{"compound": "tetragonal ThSbTe", "space_group": "P4/nmm, no. 129", "method": "r2SCAN, for the best-conducting or the mean polarisation", "lowest plasmon energy for the most conductive or the average polarisation [eV]": 16.26}
{"compound": "LaBiOS2", "space_group": "P4/nmm", "method": "HSE06 hybrid DFT", "theoretical lowest direct bandgap [eV]": 1.24, "observed": "band gap = 1.1 eV (layered BiS2-type, ceramic, 300 K, ultraviolet photoemission)"}
{"compound": "M-Nb2O5", "space_group": "I4/mmm", "method": "HSE06 hybrid DFT", "theoretical lowest direct bandgap [eV]": 3.29, "observed": "Nb2O5 (orthorhombic, Pbam): band gap = 3.5 eV"}
{"compound": "AlAsO3", "space_group": "R-3", "method": "HSE06 hybrid DFT", "theoretical band-gap energy [eV]": 5.11}
{"compound": "cubic zinc monoarsenide", "space_group": "F-43m, no. 216", "method": "r2SCAN+rVV10", "ρ [g cm⁻³]": 5.36, "energy relative to competing phases [meV atom⁻¹]": 242, "cohesive energy E_c [eV/atom]": 2.33, "density of states at the Fermi energy [per eV per atom]": 0.63}
{"compound": "rhombohedral CaPb2GeS4", "space_group": "R-3m, no. 166", "method": "r2SCAN meta-GGA", "cell volume per atom [Å³ per atom]": 24.1}
{"compound": "hexagonal Ca2La3Ge3", "space_group": "P63/mcm, no. 193", "method": "GGA-PBE", "ρ [g cm⁻³]": 5.04, "energy relative to competing phases [meV atom⁻¹]": 1, "cohesive energy E_c [eV/atom]": 4.18, "density of states at the Fermi energy [per eV per atom]": 0.33}
{"compound": "Na2LiVF6", "space_group": "C2/m", "method": "r2SCAN+U", "remark": "the magnetic order is undecided", "magnetic moment per atom [μB/atom]": 0.20}
{"compound": "rhombohedral NaScS2", "space_group": "R-3m, no. 166", "system": "carriers: holes", "method": "full matrix elements in PBEsol, on HSE06's bands", "μ_h from full matrix elements [cm²/(V s)]": 35}
{"compound": "rhombohedral Zr2Ru3Si", "space_group": "R-3m, no. 166", "method": "r2SCAN meta-GGA", "magnetic moment per atom [μB/atom]": 0.00}
{"compound": "hexagonal tricarbon tetranitride", "space_group": "P-6m2, no. 187", "method": "r2SCAN+rVV10", "theoretical Kane energy E_P of the lowest direct interband transition [eV]": 0.03}
{"compound": "hexagonal Na2NiP", "space_group": "P63/mmc, no. 194", "method": "r2SCAN meta-GGA", "theoretical band-gap energy [eV]": 0.00}
{"compound": "Li2IrPt", "space_group": "Pmm2", "method": "r2SCAN+rVV10", "ρ [g cm⁻³]": 12.57, "cohesive energy E_c [eV/atom]": 4.62, "density of states at the Fermi energy [per eV per atom]": 0.32}
{"compound": "tetragonal BaBe2N2", "space_group": "I4/mcm, no. 140", "method": "r2SCAN meta-GGA", "conduction-band effective mass [m0]": 0.48}
{"compound": "rhombohedral Hg2Zn2(SO4)3", "space_group": "R-3c, no. 167", "method": "the Bethe-Salpeter equation (on r2SCAN's bands)", "S_1 exciton binding energy (BSE) [eV]": 1.169, "energy of the first bright exciton relative to the lowest singlet exciton [meV]": 0.000, "energy spacing from the lowest singlet exciton (S_1) to the first nondark one [meV]": 0.000, "total oscillator strength f_tot of the first bright exciton [per nm³]": 2.83, "lowest bright exciton oscillator strength for optimally polarised light [per nm³]": 8.5, "E(S_1) − E(T_1) [meV]": 997.0}
{"compound": "orthorhombic Ca2MgN2", "space_group": "Pbcn, no. 60", "method": "r2SCAN meta-GGA", "magnetic moment per atom [μB/atom]": 0.00}
{"compound": "PbHfCl6", "space_group": "P-31c", "method": "r2SCAN meta-GGA", "high-frequency dielectric constant ε_∞": 3.86}
{"compound": "tetragonal K3Li2Bi4", "space_group": "I4/mmm, no. 139", "method": "r2SCAN+rVV10", "ΔE_f [eV/atom]": -0.47}
{"compound": "rhombohedral W2ReFe2", "space_group": "R-3m, no. 166", "method": "r2SCAN meta-GGA", "root-mean-square Fermi speed ⟨v_F²⟩^(1/2) [10⁵ m/s]": 4.42, "majority-minus-minority spin difference in the squared Drude plasma frequency Δ(ω_p²) [eV²]": -11.3}
{"compound": "triclinic Li5NbSi2O9", "space_group": "P1, no. 1", "method": "r2SCAN meta-GGA", "theoretical lowest direct bandgap [eV]": 5.46}
{"compound": "tetragonal HgInAlS4", "space_group": "I-4, no. 82", "method": "r2SCAN meta-GGA", "conduction-band effective mass [m0]": 0.23}
{"compound": "rhombohedral Ti2NCl2", "space_group": "R-3m, no. 166", "method": "r2SCAN meta-GGA", "transport spin polarization (negative if minority spins dominate) [%]": 0.0, "ω_p,min over all directions [eV]": 0.50, "free-carrier plasma frequency along the direction where it is highest [eV]": 4.35, "bulk resistivity times mean free path, ρ_0λ [10⁻¹⁶ Ω m²]": 19.6, "ρλ along the best axis [10⁻¹⁶ Ω m²]": 13.2, "root-mean-square Fermi speed ⟨v_F²⟩^(1/2) [10⁵ m/s]": 4.98}
{"compound": "Nb5Te4", "space_group": "I4/m", "method": "r2SCAN, from the Fermi surface", "average plasma frequency [eV]": 2.77}
{"compound": "Sc5N4S", "space_group": "R-3m", "method": "phonons alone in r2SCAN, at 300 K", "electron mean free path λ at room temperature (r2SCAN) [nm]": 9.2}